Computed values

crystal, method, calculated lowest direct bandgap [eV], measured
B1 gallium nitride, DFT (r2SCAN), 3.352, "GaN (wurtzite, P63mc): band gap = 3.4 eV (optical)"